With DFT (PBE), we obtain for a (101)-oriented surface of tetragonal calcium cobalt arsenide (CaCo<sub>2</sub>As<sub>2</sub>) (space group I4/mmm) (3.7 Å film) an average nearest-neighbor distance of 2.372 Å, a film thickness (nucleus to nucleus) of 3.189 Å and a shortest interatomic distance of 2.210 Å.
Calculations on a (110)-oriented surface of tetragonal calcium zinc oxide (Ca<sub>4</sub>ZnO<sub>5</sub>) (space group I4/m) (21.1 Å film) with HSE06@PBE yield an ionization potential (IP) of 4.86 eV.
Calculations on a (010)-oriented surface of monoclinic gallium aluminum arsenide (Ga<sub>3</sub>AlAs<sub>4</sub>) (space group Cm) (6.1 Å film) with DFT (PBEsol) yield an EA of 4.52 eV.
Calculations on tetragonal silver beryllium phosphide (AgBeP) (space group P4/nmm) with DFT (PBE) yield a length of lattice vector a of 3.706 Å, a lattice parameter c of 6.429 Å, a mass per unit volume of 5.560 g/cm^3, an average nearest-neighbor distance of 2.349 Å and an average distance between Ag and its 9 nearest neighbours of 2.882 Å.
Calculations on monoclinic GeN<sub>2</sub>OSi (010) (space group Cc) (11.3 Å film) with DFT-LDA yield an EA of 4.37 eV.
With SevenNet-0 (machine-learned potential), we obtain for Ca2Pt3O8 (space group R-3m) a compression modulus of 123 GPa.
With HSE06@PBE, we obtain for GeO<sub>3</sub>Zn ilmenite a calculated maximum gap around the Fermi energy of 3.893 eV and a calculated ε(lowest unoccupied) − ε(highest occupied) of 3.893 eV.
Calculations on a neutral Te antisite on the S site (TeS) in a sheet of Ga<sub>6</sub>S<sub>2</sub>SeTe<sub>3</sub> (36-atom cell) with HSE06 hybrid DFT (remark: doubtful) yield an ionization potential (IP) of 5.68 eV.
Calculations on the (001) surface of Ni3Sn2Sb2 (space group C2/m) (15.6 Å film) with DFT (PBE) (remark: doubtful: the k-mesh, or the interpolation on it, may be too coarse) yield an average DOS within approximately ±0.2 eV of the Fermi level of 0.546 states/eV per atom.
Calculations on rhombohedral Ru-Rh compound RuRh (11-20) (space group R-3m) (6.7 Å film) with DFT (PBEsol) yield an average nearest-neighbor distance of 2.545 Å, a film thickness (nucleus to nucleus) of 5.137 Å and a shortest interatomic distance of 2.499 Å.
With DFT-LDA, we obtain for a (11-20)-oriented surface of rhombohedral scandium cadmium indium oxide (ScCdInO<sub>4</sub>) (space group R3m) (5.1 Å film) a calculated min. direct gap of 1.485 eV.
Calculations on a (001)-oriented surface of modderite (AsCo) (11.7 Å film) with DFT-LDA yield a work function of 4.95 eV.
Calculations on orthorhombic Pt-Cu-Al compound PtCuAl<sub>4</sub> (space group Cmme) with DFT (PBEsol) yield an enthalpy of formation of -0.42 eV atom⁻¹.
Calculations on rhombohedral GeTe (11-20) (10.4 Å film) with rSCAN yield an EA of 4.24 eV. Measurements on GeTe (R3m) find an electron affinity of 4.2 eV (2e+20 carriers per cm³, from Al-Al2O3-GeTe junction, tunnelling).
Calculations on a neutral vacancy on the Ta sublattice (VTa) in monoclinic tantalum niobium oxide (TaNbO<sub>5</sub>) (space group Pm) (28-atom cell, from the pure elements) with DFT (PBE) yield a formation enthalpy of 16.78 eV.
With vdW-DF-cx, we obtain for a neutral native O interstitial (O<sub>i</sub>) in rhombohedral scandium indium gallium oxide (Sc<sub>2</sub>InGaO<sub>6</sub>) (space group R3) (40-atom cell, from the pure elements) (remark: doubtful: it includes the strain energy of another functional's geometry) a formation enthalpy of 1.17 eV.
With DFT (PBEsol), we obtain for monoclinic GeSiTi<sub>2</sub> (010) (space group P2<sub>1</sub>/m) (9.1 Å film) a work function of 4.00 eV.
Calculations on a (010)-oriented surface of orthorhombic gallium aluminum phosphide (GaAlP<sub>2</sub>) (space group Pmc2<sub>1</sub>) (20.2 Å film) with r2SCAN meta-GGA yield an ionization potential (IP) of 5.73 eV.
With PW91, we obtain for a neutral N vacancy (site 3 of 4) in Ge3N4 (space group P31c) (28-atom cell, Ge-rich) (remark: doubtful: it includes the strain energy of another functional's geometry) a formation enthalpy of 2.40 eV.
Calculations on a neutral vacancy on the Te sublattice (VTe) in paratellurite (O<sub>2</sub>Te) (24-atom cell, Te-rich) with PET-OMAD-S (machine-learned potential) yield a formation enthalpy of 5.22 eV.
With DFT-LDA, we obtain for the (010) surface of MgAl4 (space group P-1) (4.7 Å film) an average DOS within approximately ±0.2 eV of the Fermi level of 0.425 states/eV per atom.
Calculations on a 2D sheet of Cl<sub>4</sub>Fe<sub>3</sub>InO<sub>4</sub> with RPBE (remark: not the ground state) yield a maximum atom-resolved spin moment of 4.005 μ_B.
With DFT (PBEsol), we obtain for the (11-20) surface of InAlSb2 (space group P3m1) (4.5 Å film) an ionization potential (IP) of 5.21 eV.
Calculations on Pt8Si3Ge (space group P4/mmm) with DFT (PBE) yield an average DOS within approximately ±0.4 eV of the Fermi level of 0.277 states/eV per atom, a highest phonon frequency at q = 0 for the cell used in the calculation of 389.3 cm^-1 and an E<sub>mix</sub> (ref. Pt<sub>2</sub>Si and Pt<sub>2</sub>Ge, both I4/mmm) of 3.271 meV per atom.
Calculations on a neutral Ge antisite on the P site (GeP) (site 3 of 3) in a sheet of GeP (36-atom cell, Ge-rich) with DFT (PBEsol) (remark: doubtful: it includes the strain energy of another functional's geometry) yield a formation enthalpy of 1.41 eV.
Calculations on monoclinic yttrium aluminum tin germanide (Y<sub>2</sub>AlSnGe<sub>2</sub>) (space group C2/m) with PET-MAD-S 1.6 (machine-learned potential) yield a cell volume per atom of 21.9 A^3/atom.
With r2SCAN meta-GGA, we obtain for a 2D sheet of beta-GaS (2 layers) an EA of 3.84 eV.
Calculations on monoclinic Al<sub>2</sub>InNP<sub>2</sub> (space group Pm) with r2SCAN meta-GGA yield a mass per unit volume of 3.712 g/cm^3, an average nearest-neighbor distance of 2.153 Å, a length of lattice vector a of 6.441 Å, a lattice parameter b of 3.712 Å, a lattice parameter c of 9.161 Å and a β angle of the conventional unit cell of 90.97 degrees.
With HSE06@PBE, we obtain for a Se atom occupying a Cl lattice site (SeCl) in alpha-BeCl<sub>2</sub> (space group Ibam) (25% Se) a calculated maximum gap around the Fermi energy of 3.937 eV, a calculated ε(lowest unoccupied) − ε(highest occupied) of 1.938 eV, a cell spin magnetic moment of 1 μ_B and a maximum atom-resolved spin moment of 0.368 μ_B.
With r2SCAN+rVV10, we obtain for a 2D sheet of rhombohedral Sb<sub>2</sub>Se<sub>3</sub> (3 layers) an ionization potential (IP) of 5.17 eV. In experiments on Sb2Se3 (orthorhombic, Pbnm setting, Pnma), the ionisation energy is 5.13 eV ((100) face, XPS valence band edge and secondary electron cut-off).
Calculations on a neutral native Si interstitial (Si<sub>i</sub>) in orthorhombic GeSi<sub>7</sub> (space group Amm2) (32-atom cell, Si-rich) with DFT (PBE) (remark: doubtful) yield a formation enthalpy of 3.55 eV.
Calculations on trigonal CGe<sub>3</sub> (11-20) (space group P3m1) (9.0 Å film) with revPBE+D3(BJ) yield a work function of 4.31 eV.